crystal  space group  method  remark  atomic volume [Å^3/atom]  experimental value
Ba2HfZr2O8  C2/m  MACE-MPA-0 (machine-learned potential)  -  17  -
Ca4PdIn  C2/c  MACE-MPA-0 (machine-learned potential)  -  31  -
CaBiTeSeBr  C2/m  r²SCAN  -  34  -
In2GeTe6  C2/c  SevenNet-0 (machine-learned potential)  -  43  -
BiSbS3  C2/m  rev-vdW-DF2  -  25  -
ordered In0.2Ga0.2Al0.6As  Cm  PBEsol  -  24  -
IrNiCuGa3  P4mm  SevenNet-0 (machine-learned potential)  doubtful: it relaxed to a cell whose proportions differ from the given one's by over 8%  14  -
Zr3CoBi  P21/m  PBEsol  -  21  -
GeS  Cmcm  rVV10  -  25  GeS (Pnma): volume 20.54 Å³/atom (diffraction)
Ti4C3O  Pm-3m  PBEsol  -  10  -
CuAg3Cd2Si2S4Te4  C2  HSE06  -  26  -
YNb2B6  P6/mmm  PBEsol  -  10  -
K3RbGe2I8  Amm2  PET-MAD-S 1.6+D3(BJ) (machine-learned potential)  -  43  -
CaPb4Te2Se3  Cm  GFN1-xTB (tight binding)  -  27  -
ordered Ga0.2Al0.8As0.8Sb0.2  I-4m2  PBEsol  -  24  -
ordered ZrTa2MoSi0.5Ge1.5  C2  PET-OMAD-S (machine-learned potential)  -  17  -
Mg3V2O8  R-3m  HSE06  -  11  -
AgCuO2  P21/c  PET-OMat-S (machine-learned potential)  -  12  volume 11.88 Å³/atom (diffraction)
TaNbSe8ICl  P1  r2SCAN+D3(BJ)  -  26  -
Cd4TeS2Se  Cm  PBEsol+D3(BJ)  -  27  -
LaCo2Ga5  Immm  SevenNet-l3i5 (machine-learned potential)  -  17  -
BaSn3  I4/mmm  MACE-MPA-0 (machine-learned potential)  -  33  BaSn3 (P63/mmc): volume 30.93 Å³/atom (120 K, diffraction)
ordered Y2Si0.5Ge0.5S  I-4m2  PBEsol  -  22  -
Eu2CN2Cl2  C2/m  PET-OMat-S (machine-learned potential)  -  21  volume 20.79 Å³/atom (diffraction)